Computed values

Calculations on ordered InSb0.5P0.5 [I-42d, no. 122] with r2SCAN+rVV10 yield a density of 5.34 g/cm³, an energy above competing phases of 24 meV/atom and a cohesive energy of 3.15 eV/atom.

Calculations on Tb2SbN [P4/nmm] with r2SCAN+rVV10 yield a density of 8.31 g/cm³, an energy above competing phases of 57 meV/atom and a states at Fermi level of 0.08 per eV per atom.

With r2SCAN+rVV10, we obtain for TlScO2 [Pmmn, no. 59] a formation energy of -2.7 eV per atom.

With LDA, we obtain for Zr2ZnAl3 [P63/mmc, no. 194] a shear modulus of 94 GPa and a Young's modulus of 227 GPa.

With HSE06 with independent particles, we obtain for YMoF6 [R-3, no. 148] a Abbe number on HSE06's bands of 70.2, an electronic permittivity by independent particles on HSE06's bands of 2.07 and an absorption coefficient at 193 nm on HSE06's bands of 5.52 per μm.

Calculations on Ba2In2O5 [Ima2, no. 46] with r2SCANh yield a magnetic moment of 0.0 μB per atom.

Calculations on ZnMnCr4S8 [F-43m] with Boltzmann equation in r2SCAN yield a share of the lattice thermal conductivity that is tunnelling between modes at 300 K by the Boltzmann equation in r2SCAN of 2.00 % and a mean width of the phonons, as a share of their frequency, at 300 K by the Boltzmann equation in r2SCAN of 0.60 %.

Calculations on Cd2SnSiP4 [I-4, no. 82] with r2SCAN+rVV10 yield a lattice thermal conductivity in its best direction at 300 K by the Boltzmann equation in r2SCAN of 12.53 W/(m K).

With r2SCAN+U, we obtain for Li2VOF4 [Cmcm, no. 63] a formation energy of -3.0 eV per atom.

Calculations on Y2CTe [P63/mmc] with Boltzmann equation in r2SCAN+rVV10 yield a share of the lattice thermal conductivity that is tunnelling between modes at 300 K by the Boltzmann equation in r2SCAN of 2.85 % and a mean width of the phonons, as a share of their frequency, at 300 K by the Boltzmann equation in r2SCAN of 2.21 %.

With r²SCAN, we obtain for MnNi4Zn3 [R-3m, no. 166] a magnetic moment of 0.7 μB per atom.

Calculations on Tb2Co3Ge5 [Ibam, no. 72] with r²SCAN yield a bulk modulus of 124 GPa.

With r2SCAN+rVV10, we obtain for Sc3Se2S2 [C2/m, no. 12] a volume of 21 Å³ per atom.

With r2SCAN, from the optical spectrum, we obtain for Y4GaN3 [P63/mmc, no. 194] a plasma energy of the free electrons of 3.47 eV.

With r2SCAN+rVV10, we obtain for Li4Ba3As4 [Immm, no. 71] a formation energy of -1.1 eV per atom.

Calculations on LiBaYTe3 [Cmcm] with r²SCAN yield a magnetic moment of 0.0 μB per atom.

Calculations on MgSbO3 [R3, no. 146] (no spin) with r²SCAN yield a formation energy of -2.0 eV per atom.

With r²SCAN, we obtain for K2Te [Fm-3m, no. 225] an electronic permittivity by r2SCAN of 3.24.

With r²SCAN, we obtain for Bi12RuO20 [I23] an electrons' distance to the next band at their edge of 0.00 eV, a holes' least distance to the next band, among the states near their edge of 0.00 eV, a hole mass in the lightest direction of 7.65 mₑ, a hole mass in the heaviest direction of 7.65 mₑ, a distance from the holes' edge to the other spin's of 0.00 eV and a holes' distance to the next band at their edge of 0.08 eV.

With r²SCAN, we obtain for the (102) surface of BaLa2ZnO5 [I4/mcm] a surface energy of 1.0 J/m².

With r²SCAN, we obtain for BaVTeO6 [P-31c, no. 163] a largest atomic moment of 0.77 μB, a magnetisation of 0.00 T and a lead of parallel spins over the best other order of -10 meV per magnetic atom.

Calculations on Y3ZnN [Pm-3m] with r²SCAN yield a formation energy of -0.9 eV per atom.

With r²SCAN, we obtain for Y2NiZn [Amm2, no. 38] a shear modulus of 15 GPa and a Young's modulus of 43 GPa.

With r2SCAN+rVV10, we obtain for the (312) surface of CaIn [I4/mmm] a surface energy of 0.9 J/m².

Calculations on LiNbO3-type MgSnO3 with ensemble Monte Carlo (on r2SCAN's valleys corrected by HSE06) yield a mean velocity of electrons over their first 50 nm at 300 kV/cm of 1.79 10⁷ cm/s and a drift velocity of electrons at 300 kV/cm of 1.85 10⁷ cm/s.

Calculations on Zr4In2N [I41/amd, no. 141] with r²SCAN yield a root-mean-square Fermi velocity of 2.57 10⁵ m/s, a plasma frequency along a of 1.81 eV, a plasma frequency along b of 1.81 eV and a plasma frequency along c of 2.08 eV.

With AMSET without the carriers' screening of phonons (r2SCAN's bands fitted to HSE06's, with spin-orbit coupling), we obtain for YCuTe2 [P2/m, no. 10] a share of polar phonons in the pure crystal's scattering of electrons at 600 K of 98 %, a ratio of the best axis's peak power factor with electrons at 600 K by AMSET to the worst axis's at that doping of 6.7, a peak power factor with electrons at 600 K by AMSET along the best axis of 12.0 μW/(cm K²), a conductivity with 10¹⁹ electrons per cm³ at 600 K by AMSET of 62 S/cm and a mobility with 10¹⁹ electrons per cm³ at 600 K by AMSET of 39 cm²/(V s).

Calculations on HoFe2Ge2 [I4/mmm] (compare: elements) with GGA-PBEsol (remark: 4f levels left out) yield a volume in PBEsol of 15.32 Å³ per atom and a formation energy in PBEsol of -0.518 eV per atom.

Calculations on TaFePt6 [P4/mmm, no. 123] with r²SCAN yield a density of 19.20 g/cm³, an energy above competing phases of 62 meV/atom, a cohesive energy of 6.33 eV/atom and a states at Fermi level of 0.44 per eV per atom.

Calculations on BaTb2Te4 [Pnma, no. 62] with r²SCAN yield a volume of 36 Å³ per atom. Experimentally, it has a volume of 35.22 Å³/atom (diffraction).

Calculations on Lu2WO6 [P2/c, no. 13] with an optimally tuned hybrid (PBE-based, with a spin-orbit correction) yield a calculated excess of the least direct gap over the band gap, by the optimally tuned hybrid of 0.00 eV.

Calculations on LiAu4In [C2/m] with r²SCAN yield a magnetic moment of 0.0 μB per atom.